Relaxed structures from a DFT study of Mo on In's site in InP (F-43m)

They can include metastable forms and reference structures, such as a clean host or a free molecule. Learned potentials proposed many of the starting structures, and made any amorphous part.

A periodic cell (In26MoP27, charge -2, net moment 1 μB), relaxed in DD-RSH-CAM:
54
Lattice="-8.8286 0 8.8286 0 8.8286 8.8286 -8.8286 8.8286 0" pbc="T T T"
P -4.408 4.406 4.413
P -7.347 7.343 4.405
P -10.302 10.289 4.396
In -5.887 5.881 5.895
In -8.822 8.829 5.866
In -11.767 11.756 5.885
P -13.256 10.289 7.348
P -10.303 13.245 7.346
P -7.35 4.382 7.355
P -10.296 7.35 7.355
P -4.395 7.342 7.356
P -7.35 10.298 7.355
Mo -8.836 0.093 8.814
In -8.825 5.862 8.824
In -11.786 8.829 8.827
In -5.863 8.829 8.824
In -8.823 11.794 8.827
In -14.739 11.719 8.874
In -11.698 14.769 8.873
P -10.1 16.323 10.124
P -16.253 10.158 10.232
P -10.294 4.381 10.299
P -13.247 7.343 10.302
P -7.352 7.349 10.296
P -10.296 10.298 10.299
P -4.388 10.288 10.304
P -7.341 13.244 10.31
P -13.236 13.251 10.278
In -17.606 11.721 11.744
In -8.862 14.764 11.715
In -11.69 17.581 11.696
In -11.756 5.88 11.759
In -14.722 8.85 11.76
In -8.825 8.829 11.784
In -11.775 11.788 11.775
In -5.879 11.753 11.767
In -14.694 14.712 11.782
P -13.235 10.306 13.242
P -16.195 13.251 13.242
P -10.289 13.256 13.236
P -13.24 16.228 13.239
P -10.293 7.341 13.25
P -7.344 10.288 13.257
In -11.755 8.845 14.719
In -8.866 11.736 14.723
In -14.701 11.787 14.704
In -11.786 14.715 14.695
In -17.607 14.765 14.774
In -14.786 17.582 14.787
P -10.242 10.197 16.227
P -13.244 13.255 16.195
P -16.361 16.322 16.372
In -11.748 11.732 17.608
In -14.769 14.766 17.615

A periodic cell (In26MoP27, charge -1, net moment 2 μB), relaxed in DD-RSH-CAM:
54
Lattice="-8.8286 0 8.8286 0 8.8286 8.8286 -8.8286 8.8286 0" pbc="T T T"
In -5.874 8.832 2.958
P -4.413 4.408 4.416
P -7.35 7.345 4.421
P -10.3 10.293 4.407
In -5.891 5.873 5.901
In -8.824 8.832 5.88
In -11.772 11.762 5.885
P -7.361 4.385 7.365
P -4.408 7.345 7.359
P -10.301 7.355 7.358
P -13.257 10.293 7.352
P -7.352 10.302 7.359
P -10.301 13.242 7.351
Mo -8.832 0.121 8.823
In -8.829 5.878 8.827
In -11.784 8.832 8.829
In -5.873 8.832 8.829
In -8.825 11.787 8.831
In -14.736 11.73 8.86
In -11.714 14.759 8.851
P -10.129 16.303 10.145
P -10.296 4.386 10.291
P -13.245 7.345 10.303
P -7.355 7.354 10.3
P -16.225 10.175 10.283
P -10.303 10.302 10.3
P -4.398 10.29 10.309
P -7.35 13.242 10.312
P -13.239 13.254 10.283
In -8.843 14.759 11.732
In -11.703 17.604 11.714
In -11.764 5.875 11.759
In -8.831 8.833 11.777
In -17.637 11.744 11.76
In -11.776 11.788 11.773
In -5.883 11.758 11.774
In -14.703 14.719 11.78
P -10.303 7.347 13.24
P -13.24 10.315 13.245
P -16.194 13.255 13.249
P -10.295 13.259 13.236
P -13.243 16.221 13.242
P -7.353 10.29 13.254
In -11.781 8.833 14.703
In -8.851 11.75 14.716
In -14.708 11.788 14.713
In -11.784 14.721 14.704
In -17.642 14.76 14.757
In -14.779 17.603 14.775
P -10.27 10.202 16.196
P -13.246 13.258 16.198
P -16.347 16.3 16.349
In -11.76 11.737 17.626
In -14.765 14.756 17.638

A periodic cell (In26MoP27, charge -1), relaxed in DD-RSH-CAM:
54
Lattice="-8.8286 0 8.8286 0 8.8286 8.8286 -8.8286 8.8286 0" pbc="T T T"
In -2.944 5.886 2.942
P -4.412 4.404 4.416
P -7.35 7.354 4.413
P -10.298 10.298 4.413
In -5.884 5.886 5.888
In -8.827 8.829 5.88
In -11.768 11.768 5.891
P -7.35 4.406 7.353
P -10.298 7.351 7.36
P -4.407 7.353 7.355
P -13.248 10.297 7.358
P -7.354 10.299 7.36
P -10.299 13.249 7.358
In -8.829 5.872 8.829
In -11.78 8.828 8.829
In -5.876 8.828 8.829
In -8.827 11.785 8.829
Mo -8.828 17.65 8.829
In -14.747 11.736 8.852
In -11.734 14.751 8.854
P -16.281 10.19 10.207
P -10.177 16.29 10.186
P -10.304 4.406 10.307
P -13.247 7.354 10.305
P -7.357 7.351 10.299
P -10.3 10.299 10.3
P -4.407 10.298 10.302
P -13.247 13.244 10.284
P -7.354 13.25 10.303
In -17.635 11.739 11.742
In -8.85 14.749 11.743
In -11.726 17.634 11.73
In -8.829 8.828 11.778
In -14.733 8.856 11.753
In -11.771 11.79 11.767
In -5.887 11.769 11.768
In -14.705 14.719 11.779
P -10.304 7.353 13.247
P -13.242 10.32 13.244
P -7.356 10.299 13.246
P -16.198 13.245 13.239
P -10.291 13.245 13.247
P -13.243 16.221 13.242
In -11.751 8.854 14.734
In -8.851 11.742 14.742
In -14.717 11.79 14.715
In -11.782 14.722 14.705
In -17.634 14.75 14.747
In -14.758 17.634 14.757
P -13.238 13.244 16.197
P -10.207 10.197 16.276
P -16.303 16.29 16.304
In -11.741 11.74 17.634
In -14.747 14.75 17.633

A periodic cell (In26MoP27, net moment 3 μB), relaxed in DD-RSH-CAM:
54
Lattice="-8.8286 0 8.8286 0 8.8286 8.8286 -8.8286 8.8286 0" pbc="T T T"
In -2.921 0.012 2.922
In -8.826 5.922 2.931
In -2.931 5.866 2.935
In -8.812 11.741 2.93
In -5.858 8.818 2.974
P -4.412 4.406 4.415
P -7.348 7.35 4.431
P -10.294 10.297 4.421
In -5.908 0.013 5.907
In -11.774 5.888 5.885
In -5.893 5.865 5.897
In -8.823 8.829 5.892
In -2.968 8.823 5.858
In -11.767 11.778 5.891
P -7.367 4.383 7.364
P -10.298 7.352 7.36
P -4.424 7.354 7.351
P -13.238 10.297 7.363
P -7.356 10.307 7.359
P -10.296 13.253 7.359
Mo -8.831 0.064 8.828
In -14.73 5.923 8.834
In -8.83 5.877 8.828
In -2.922 5.927 8.825
In -11.767 8.829 8.835
In -5.89 8.83 8.825
In -14.733 11.739 8.843
In -8.826 11.786 8.831
P -10.198 16.283 10.212
P -10.291 4.382 10.292
P -13.228 7.351 10.312
P -7.359 7.35 10.297
P -16.206 10.165 10.283
P -10.3 10.308 10.3
P -4.415 10.298 10.295
P -13.241 13.249 10.285
P -7.355 13.253 10.304
In -5.885 5.887 11.771
In -8.833 8.83 11.764
In -11.772 11.786 11.769
In -5.888 11.775 11.768
P -10.304 7.353 13.231
P -13.242 10.322 13.244
P -7.362 10.297 13.239
P -16.196 13.25 13.246
P -10.294 13.252 13.239
P -13.243 16.2 13.243
In -8.829 5.927 14.733
In -8.85 11.747 14.72
In -14.715 11.787 14.716
P -10.282 10.186 16.197
P -13.246 13.252 16.197
P -16.275 16.284 16.287
In -11.759 11.744 17.636

A periodic cell (In26MoP27, net moment 3 μB), relaxed in HSE06:
54
Lattice="-8.8286 0 8.8286 0 8.8286 8.8286 -8.8286 8.8286 0" pbc="T T T"
In -2.921 0.012 2.922
In -8.826 5.922 2.931
In -2.931 5.866 2.935
In -8.812 11.741 2.93
In -5.858 8.818 2.974
P -4.412 4.406 4.415
P -7.348 7.35 4.431
P -10.294 10.297 4.421
In -5.908 0.013 5.907
In -11.774 5.888 5.885
In -5.893 5.865 5.897
In -8.823 8.829 5.892
In -2.968 8.823 5.858
In -11.767 11.778 5.891
P -7.367 4.383 7.364
P -10.298 7.352 7.36
P -4.424 7.354 7.351
P -13.238 10.297 7.363
P -7.356 10.307 7.359
P -10.296 13.253 7.359
Mo -8.831 0.064 8.828
In -14.73 5.923 8.834
In -8.83 5.877 8.828
In -2.922 5.927 8.825
In -11.767 8.829 8.835
In -5.89 8.83 8.825
In -14.733 11.739 8.843
In -8.826 11.786 8.831
P -10.198 16.283 10.212
P -10.291 4.382 10.292
P -13.228 7.351 10.312
P -7.359 7.35 10.297
P -16.206 10.165 10.283
P -10.3 10.308 10.3
P -4.415 10.298 10.295
P -13.241 13.249 10.285
P -7.355 13.253 10.304
In -5.885 5.887 11.771
In -8.833 8.83 11.764
In -11.772 11.786 11.769
In -5.888 11.775 11.768
P -10.304 7.353 13.231
P -13.242 10.322 13.244
P -7.362 10.297 13.239
P -16.196 13.25 13.246
P -10.294 13.252 13.239
P -13.243 16.2 13.243
In -8.829 5.927 14.733
In -8.85 11.747 14.72
In -14.715 11.787 14.716
P -10.282 10.186 16.197
P -13.246 13.252 16.197
P -16.275 16.284 16.287
In -11.759 11.744 17.636

A periodic cell (In26MoP27, charge +1, net moment 2 μB), relaxed in DD-RSH-CAM:
54
Lattice="-8.8286 0 8.8286 0 8.8286 8.8286 -8.8286 8.8286 0" pbc="T T T"
In -2.93 2.936 0.03
In -5.879 5.886 0.02
In -2.943 0.036 2.94
In -0.03 2.938 2.93
In -5.89 2.952 2.942
In -5.893 8.827 2.936
In -8.812 5.886 2.95
In -2.953 5.89 2.951
P -4.414 4.405 4.415
P -7.357 7.362 4.417
P -10.295 10.295 4.425
In -5.889 0.036 5.887
In -8.802 2.936 5.901
In -2.941 2.951 5.887
In -11.77 5.892 5.888
In -5.879 5.889 5.875
In -0.023 5.888 5.879
In -8.828 8.826 5.896
In -2.935 8.825 5.897
In -5.893 11.772 5.892
P -7.356 4.428 7.356
P -10.3 7.352 7.358
P -4.42 7.361 7.356
P -13.231 10.295 7.363
P -7.357 10.296 7.358
P -10.292 13.239 7.366
In -5.898 2.938 8.798
In -8.829 5.896 8.829
In -2.951 5.887 8.805
In -11.762 8.826 8.829
In -5.896 8.826 8.828
In -8.829 11.761 8.829
Mo -8.823 17.597 8.835
P -16.295 10.208 10.189
P -10.234 16.259 10.228
P -10.302 4.428 10.302
P -13.239 7.362 10.302
P -7.356 7.352 10.301
P -10.3 10.296 10.301
P -4.427 10.297 10.297
P -13.252 13.232 10.299
P -7.365 13.241 10.293
In -5.89 5.892 11.769
In -8.83 8.826 11.761
In -11.766 11.771 11.765
P -10.301 7.363 13.24
P -13.241 10.314 13.246
P -7.363 10.296 13.233
P -16.188 13.232 13.235
P -13.243 16.194 13.243
P -10.301 13.231 13.254
P -13.232 13.231 16.187
P -10.186 10.199 16.305
P -16.256 16.259 16.256
